DFT results

* potassium niobium sulfide K4Nb2S11 (Pca2_1): RPBE formation energy -0.9 eV/atom
* RbTi2(PO4)3 (R-3c): rev-vdW-DF2 lattice constant a 8.357 Å, lattice constant c 23.774 Å [measured: a = 8.35, c = 23.43 Å (rhombohedral)]
* rock-salt ZrN (Fm-3m): r2SCAN+rVV10 isotropic shear modulus 159 GPa, isotropic Young's modulus 399 GPa, isotropic Poisson's ratio 0.253, elastic constant C11 571 GPa, elastic constant C12 118 GPa, elastic constant C13 118 GPa [measured: shear modulus = 159 GPa (NaCl type), Young's modulus = 510 GPa (fcc), Poisson's ratio = 0.22 (sound velocity), C11 = 471 GPa (rock salt), C12 = 88 GPa (295 K, neutron scattering)]
* BaZnP2O7 (P-1): HSEsol lattice constant a 5.272 Å, lattice constant b 7.342 Å, lattice constant c 7.522 Å, cell angle α 102.58 degrees, cell angle β 92.73 degrees, cell angle γ 94.27 degrees
* TiAu2 (I4/mmm): vdW-DF3-opt2 formation energy -0.5 eV/atom
* rubidium indium sulfide RbInS2 (C2/c): vdW-DF3-opt2 lattice constant a 11.082 Å, lattice constant b 11.082 Å, lattice constant c 15.582 Å, cell angle β 100.28 degrees [measured: a = 11.065, b = 11.064, c = 15.58 Å (single crystal, 153 K, single-crystal X-ray diffraction, on the paper's own axes)]
* ZrAu2 (I4/mmm): r2SCANh volume 19 Å³/atom
* cubic RbBH4 (F-43m): revPBE+D3 isotropic shear modulus 7.54 GPa, isotropic Young's modulus 18.8 GPa, isotropic Poisson's ratio 0.249, elastic constant C11 31.9 GPa, elastic constant C12 2.8 GPa, elastic constant C13 2.8 GPa